Simulation summary

When smithsonite (zinc carbonate) is calculated with r2SCAN+rVV10, the shear modulus is 61 GPa and the Young's modulus is 160 GPa.
When hydrogen in an interstitial position in Pt₅Ge in C2/m is calculated with r2SCAN, the binding energy of an extra hydrogen atom to the host lattice is -0.31 eV, the excess volume of the cell with one added H atom over the pristine cell is 4.3 Å^3 and the change in total magnetic moment of the cell on adding one H atom is 0.00 μB.
We ran r2SCAN on a (010)-oriented surface of Cs₂₄Pr₇AlO₂₄ in Cm (remark: perhaps lowered by a distortion) and found that its surface energy per unit area is 0.26 J/m2.
We ran r2SCAN on the (301) surface of ThPt2Zn4 in P42/mnm and found that its vacuum work function is 3.70 eV.
We ran r2SCAN on As₂TeSe₂ in C2/m and found that its clamped-ion permittivity ε_∞ computed with the r2SCAN functional is 17.57.
When BaCrO4 in I41/a is calculated with r2SCAN+rVV10, the ρ is 4.56 g/cm3, the ΔE vs. competing phases is 31 meV atom⁻¹ and the cohesive energy is 5.47 eV/atom. Experiment gives BaCrO4 (phase not stated) a density of 4.498 g/cm³ (288 K, orthorhombic).
We ran r2SCAN on a (10-10)-oriented surface of Fe₈Ga in R-3 and found that its vacuum work function is 4.77 eV.
When Gd2ZrO5 in Pnma is calculated with r2SCAN, the ρ is 7.17 g/cm3, the ΔE vs. competing phases is 63 meV atom⁻¹ and the cohesive energy is 7.19 eV/atom.
When a (110)-oriented surface of Nb₂H in C222 is calculated with r2SCAN+rVV10, the surface energy per unit area is 2.49 J/m2.
When Sc(SeO₃)Cl in Pnma is calculated with r2SCAN+rVV10, the magnetization M is 0.00 Bohr magnetons per atom.
We ran r2SCAN on Ba₂Pd₅Sn₃ in Ibam and found that its magnetization M is 0.00 Bohr magnetons per atom.
When Pd₈AgAu₂ in C2/m is calculated with r2SCAN (remark: the magnetic order is undecided), the maximum local magnetic moment is 0.29 μB, the saturation magnetisation μ_0M_s is 0.13 T, the absolute value of the spin polarization at E_F is 47 % and the energy by which FM order is favored over the best competing order is 4 meV per magnetic atom.
We ran r2SCAN on a (111)-oriented surface of Nb₃₆OsSi₂₃ in Pmm2 and found that its surface energy per unit area is 2.39 J/m2.
When Nb₆RhAu in Pm-3 is calculated with PBEsol, the compression modulus is 210 GPa.
We ran r2SCAN on a (010)-oriented surface of Cu₂ZnSiSe₃S in Pc and found that its ionization energy is 5.12 eV.
We ran r2SCAN on Rb8Li8Mg7VO16 in P1 and found that its atomic volume is 14.4 A^3/atom.
We ran PBEsol on LuSiB in P-6m2 and found that its formation energy is -0.70 eV/atom.
When a neutral S vacancy in KNbS2 in P63/mmc (S-rich) is calculated with r2SCANh, the defect formation energy is 4.45 eV.
We ran r2SCAN+rVV10 on the (150) surface of TiMoB in Cmcm and found that its surface energy per unit area is 3.27 J/m2.
When a (101)-oriented surface of UNiGe in Pnma is calculated with r2SCAN (remark: on (101), with the saddle 0.84 eV below the gas), the dissociative adsorption barrier of gas-phase H₂O (r2SCAN) is 0.00 eV.
When a (111)-oriented surface of Ba₃Lu₂O₆ in Cmce is calculated with r2SCAN, the surface energy per unit area is 0.75 J/m2.
When CrIr₇N₁₆ in P1 is calculated with r2SCAN, the formation energy is 0.24 eV/atom.
We ran r2SCAN on a neutral O vacancy in calcite-type AlBO3 in R-3c (O-rich) and found that its defect formation energy is 7.19 eV.
We ran r2SCANh on Mo₁₁CoSi₂₄ in P1 and found that its computed electronic band gap is 0.53 eV.
When a (010)-oriented surface of CsYHgSe₃ in Cmcm is calculated with r2SCAN+rVV10 (remark: about 1.9 eV more on a face of like energy), the electron affinity χ from a semilocal functional is 1.25 eV and the ionization energy (IE) calculated with a semilocal XC functional is 3.09 eV.
When LaFeTeO₆ in P-31c is calculated with HSE06, the formation energy is -2.04 eV/atom.
When indium dissolved at low concentration in MgHf₅N₆ in C2/m is calculated with r2SCAN, the enthalpy of solution of In is 2.84 eV, the solution enthalpy ΔH_sol of In at the solid solubility limit is 2.84 eV and the volume change per In solute atom is 2.6 Å^3.
We ran r2SCAN on BaCuTe₂ in P4/nmm and found that its compression modulus is 38 GPa.
We ran HSE06 with spin-orbit coupling where it matters, averaged at 300 K, over all directions on Ag₃TeS in P2₁/c (carriers: holes) and found that its direction-averaged hole mass from HSE06 is 0.50 m₀.
We ran r2SCAN on ScCu3 in Pm-3m and found that its compression modulus is 113 GPa.
When ThNiSn in F-43m is calculated with r2SCAN+rVV10, the atomic volume is 23.3 A^3/atom. As measured, ThNiSn (F-43m) has a volume of 23.35 Å³/atom (diffraction).
When calcite CaCO3 in R-3c is calculated with DD-r2SCANH, the computed electronic band gap is 9.66 eV.